Simulation summary

## cubic perovskite RbZnF₃ [Pm3̄m]
GGA-PBEsol results
volume per atom: 13.9 Å³/atom
expt.: RbZnF3 (P63/mmc): volume = 14.50 Å³/atom (diffraction)

## L10 FeNi [P4/mmm], -1% biaxial strain parallel to (001)
EAM (force field) results
volume per atom: 10.3 Å³/atom
expt.: unstrained FeNi (P4/mmm): volume = 11.49 Å³/atom (diffraction)

## gray Se, +1% biaxial strain parallel to (0001)
r²SCAN+rVV10 results
volume per atom: 27.2 Å³/atom
expt.: unstrained Se (P3221): volume = 27.10 Å³/atom (diffraction)

## La2NAs [P3m1]
LDA results
volume per atom: 27.7 Å³/atom

## ordered Sc₀.₅Ga₀.₂₅Al₀.₂₅N [R3m]
GGA-PBE results
volume per atom: 10.3 Å³/atom

## Ag₄VMn₃O₈ [P2/m]
PBE+U results
volume per atom: 13.1 Å³/atom

## Ta₂VC₂Si [I4mm]
GGA-PBEsol results
volume per atom: 13.0 Å³/atom

## ordered Sc₀.₆Al₀.₄N [I4/mmm]
PET-OMAD-S (machine-learned potential) results
volume per atom: 10.1 Å³/atom

## Ge₂Sb₂S₅ [Cm]
PET-OMAD-S (machine-learned potential) results
volume per atom: 22.5 Å³/atom

## TiRuO4 [P-421m], -1% uniaxial strain along [001]
GGA-PBE results
volume per atom: 10.6 Å³/atom

## rutile GeO₂, -0.8% biaxial strain parallel to (001)
rigid-ion Morse (force field) results
volume per atom: 9.3 Å³/atom
expt.: unstrained GeO2 (P42/mnm): volume = 9.22 Å³/atom (diffraction)

## Fe₈Co₇Ni [P4/mmm], +1% biaxial strain parallel to (001)
GGA-PBE results
volume per atom: 11.6 Å³/atom

## BaSrHfSnO6 [P42/mmc]
MACE-MPA-0 (machine-learned potential) results
volume per atom: 14.4 Å³/atom

## Al6Sb5As [Pm]
PET-MAD-S 1.6 (machine-learned potential) results
volume per atom: 28.4 Å³/atom

## Ga₂AlNSb₂ [I4̄m2], -1% biaxial strain parallel to (110)
GGA-PBE results
volume per atom: 22.7 Å³/atom

## ZrTi3N4 [R-3m]
PET-OMat-S (machine-learned potential) results
volume per atom: 10.2 Å³/atom

## RuWCN [P6̄m2], 12 GPa
PET-OMat-S (machine-learned potential) results
volume per atom: 9.9 Å³/atom

## Al₄B₃P₇ [Cm]
PET-OMat-S+D3(BJ) (machine-learned potential) results
volume per atom: 16.1 Å³/atom

## WMo₆ [R3̄], -1% biaxial strain parallel to (0001)
EAM (force field) results
volume per atom: 15.5 Å³/atom

## CoNi₃CuAl₅ [P4mm]
GGA-PBEsol results
volume per atom: 11.9 Å³/atom

## chalcopyrite CuGaTe2 [I-42d]
revPBE+D3(BJ) results
volume per atom: 26.9 Å³/atom

## hexagonal BN, +1.5% biaxial strain parallel to (0001)
rev-vdW-DF2 results
volume per atom: 9.3 Å³/atom
expt.: unstrained BN (P63/mmc): volume = 9.04 Å³/atom (diffraction)

## CoPtAl₂ [Imm2]
MACE-MPA-0 (machine-learned potential) results
volume per atom: 13.2 Å³/atom

## ScTaP₂Cl₂ [P2/m]
PBE+D3(BJ) results
volume per atom: 20.2 Å³/atom